Simulation summary

Calculations on PbGe2Si5 in R3m, #160 with GFN1-xTB (tight binding) yield an elastic constant C33 of 116.9 GPa and an elastic constant C44 of 22.76 GPa. Calculations on MgBe2As2 in P-3m1 with LDA yield an elastic constant C33 of 166.7 GPa, an elastic constant C44 of 31.83 GPa, a Poisson's ratio (Hill average) of 0.253, a longitudinal speed of sound in a polycrystal of 6.034 km/s, a transverse speed of sound in a polycrystal of 3.468 km/s and an elastic Debye temperature of 461.6 K. With PBE, we obtain for TaRuN2 in P-3m1 an elastic constant C33 of 619.9 GPa, an elastic constant C44 of 138.7 GPa, a Poisson's ratio (Hill average) of 0.319, a longitudinal speed of sound in a polycrystal of 6.184 km/s, a transverse speed of sound in a polycrystal of 3.187 km/s and an elastic Debye temperature of 486.3 K. Calculations on InGaYN3 in P3m1, #156 with PBEsol yield an elastic constant C33 of 343.6 GPa, an elastic constant C44 of 77.20 GPa, a Poisson's ratio (Hill average) of 0.334, a longitudinal speed of sound in a polycrystal of 6.143 km/s, a transverse speed of sound in a polycrystal of 3.066 km/s and an elastic Debye temperature of 446.2 K. With PBEsol, we obtain for HfMg2SiO6 in R3, #146 an elastic constant C33 of 230.0 GPa, an elastic constant C44 of 84.21 GPa, a Poisson's ratio (Hill average) of 0.256, a longitudinal speed of sound in a polycrystal of 7.012 km/s, a transverse speed of sound in a polycrystal of 4.015 km/s and an elastic Debye temperature of 617.2 K. Calculations on 1T-SnSe2 in P-3m1, #164 with PBE+D3(BJ) yield an elastic constant C33 of 31.36 GPa, an elastic constant C44 of 10.93 GPa and a Poisson's ratio (Hill average) of 0.261. With PBE+D3(BJ), we obtain for LiBeP in P4/nmm (on the lattice of LiBeAs) an elastic constant C33 of 92.53 GPa, an elastic constant C44 of 37.15 GPa, a Poisson's ratio (Hill average) of 0.189, a longitudinal speed of sound in a polycrystal of 7.079 km/s, a transverse speed of sound in a polycrystal of 4.386 km/s and an elastic Debye temperature of 602.1 K. Calculations on rutile-type WO2 with r2SCAN yield an elastic constant C33 of 537.4 GPa, an elastic constant C44 of 157.6 GPa and a Poisson's ratio (Hill average) of 0.284. With r2SCAN, we obtain for VSiC2 in P3m1, #156 an elastic constant C33 of 396.4 GPa, an elastic constant C44 of 74.12 GPa, a Poisson's ratio (Hill average) of 0.290, a longitudinal speed of sound in a polycrystal of 9.580 km/s, a transverse speed of sound in a polycrystal of 5.208 km/s and an elastic Debye temperature of 780.4 K. Calculations on MgI2 in P4_2/nmc, #137 with r²SCAN+D3(BJ) yield an elastic constant C33 of 14.25 GPa, an elastic constant C44 of 6.53 GPa and a Poisson's ratio (Hill average) of 0.297. With PBEsol, we obtain for theta-Ga2Cu in P4/mmm an elastic constant C33 of 111.8 GPa and an elastic constant C44 of 36.40 GPa. Calculations on Cs2MgS2O6 in R-3m with PBEsol yield an elastic constant C33 of 16.71 GPa, an elastic constant C44 of 19.60 GPa, a Poisson's ratio (Hill average) of 0.197, a longitudinal speed of sound in a polycrystal of 3.799 km/s, a transverse speed of sound in a polycrystal of 2.335 km/s and an elastic Debye temperature of 300.8 K. With PBE+D3(BJ), we obtain for ZnCl2 in P42/nmc an elastic constant C33 of 18.20 GPa, an elastic constant C44 of 9.25 GPa and a Poisson's ratio (Hill average) of 0.280. With r2SCAN, we obtain for trigonal Se in P3221 (remark: doubtful: it relaxed to a cell whose proportions differ from the given one's by over 8%) an elastic constant C33 of 80.75 GPa, an elastic constant C44 of 14.33 GPa, a Poisson's ratio (Hill average) of 0.270, a longitudinal speed of sound in a polycrystal of 2.337 km/s, a transverse speed of sound in a polycrystal of 1.312 km/s and an elastic Debye temperature of 141.5 K. Experiment gives it a C33 of 74.1 GPa, a C44 of 18.3 GPa (at room temperature, on a single crystal), a Poisson's ratio of 0.27 (trigonal, isotropic value calculated from elastic data), a longitudinal speed of sound of 3350 m/s (293 K) and a Debye temperature of 150 K (hexagonal). Experiment gives Se (amorphous) a transverse speed of sound of 0.96 km/s (290 K). With LDA, we obtain for alpha-HgI2 an elastic constant C33 of 19.00 GPa, an elastic constant C44 of 8.90 GPa and a Poisson's ratio (Hill average) of 0.329. When HgI2 (P42/nmc) is measured, the Poisson's ratio is 0.328 (tetragonal, 293 K, Hill average from single-crystal constants, ultrasonic pulse). With PBE, we obtain for Sn2CaBaO6 in P4/mmm, #123 an elastic constant C33 of 267.6 GPa, an elastic constant C44 of 70.02 GPa, a Poisson's ratio (Hill average) of 0.257, a longitudinal speed of sound in a polycrystal of 6.410 km/s, a transverse speed of sound in a polycrystal of 3.664 km/s and an elastic Debye temperature of 502.3 K.